Q: What does PET-OMat-S (machine-learned potential) give for KYS2 (space group R-3m)?
A: The volume is 26.2 Å³/atom.
Experimentally, it has a volume of 25.54 Å³/atom (293 K, diffraction).

Task: estimate the r²SCAN result for P on the O site (next to 2 Ti) in Y3TiO6 (space group P-62m) (x_P = 8.33%).
Answer: lattice constant a 6.930 Å, lattice constant c 4.333 Å, mean distance from the doped site to its 2 nearest neighbours 2.297 Å and change in volume per atom 5.319 %